| compound | space group | case | theory | remark | result | observed |
|---|---|---|---|---|---|---|
| TaCrAlC | P-3m1, no. 164 | at 15 gigapascals | PBEsol | - | electronic DOS in a window of about ±0.2 eV centered on the Fermi energy 0.391 states/eV per atom | - |
| stannite Cu₂CdGeSe₄ | I-42m, no. 121 | (001)-plane biaxial strain: -3.6% | LDA | - | cell volume per atom 21.6 Å^3/atom | - |
| tetragonal rutile VO₂ | - | - | PBEsol | - | cell volume per atom 9.6 Å^3/atom | volume = 9.77 Å³/atom (diffraction) |
| Ru7B3 | P63mc | +2% biaxial strain in the (10-10) plane, other dimensions held | PET-MAD-S 1.6 (machine-learned potential) | - | E(ε) − E(0) 15.32 meV atom⁻¹; average in-plane normal stress (+ tensile, − compressive) 10.43 GPa | - |
| Ti₃Mo₃Si₅ | Cm, no. 8 | at 3 gigapascals | PBEsol | - | ρ_calc 5.731 g/cm³; average nearest-neighbor distance 2.408 Å; shortest Mo–neighbor distance in the first coordination shell 2.322 Å; longest center-to-vertex distance in the Mo coordination polyhedron 2.746 Å; volume change -10.15 % | - |
| Li₄AsH | I4₁/a, no. 88 | - | PET-MAD-S 1.6 (machine-learned potential) | - | min. optical phonon freq. at Γ (imag. as negative) 98.13 cm^-1 | - |
| GaAlB₂N₄ | Cm, no. 8 | (100) biaxial strain, ε∥ = -3%, ε⊥ = 0 | LDA | - | reciprocal of the direction-averaged inverse hole effective mass 0.758 m₀ | - |
| Al₄PSbAs₂ | I-4, no. 82 | (110)-plane biaxial strain: +1.6% | PBEsol | - | cell volume per atom 24.2 Å^3/atom | - |
| TiNbC2 | P4/mmm | - | PBEsol | doubtful: it includes the strain energy of another functional's geometry | ΔEf -0.80 eV/atom | - |
| Ta2HfW2C5 | C2/m | - | r2SCAN | - | ΔEf -0.47 eV/atom | - |
| ordered ZnS₀.₅Se₀.₅ | P3m1, no. 156 | - | PBEsol | - | ρ_calc 4.824 g/cm³; average nearest-neighbor distance 2.352 Å; a-axis length 3.881 Å; c-axis lattice parameter 6.380 Å; ⟨dNN⟩ (Zn site, 4-fold coordination) 2.383 Å | - |
| wurtzite InN | P63mc | -1.2% biaxial strain in the (0001) plane | SCAN | - | cell volume per atom 15.3 Å^3/atom | unstrained InN (P63mc): volume = 15.39 Å³/atom (diffraction) |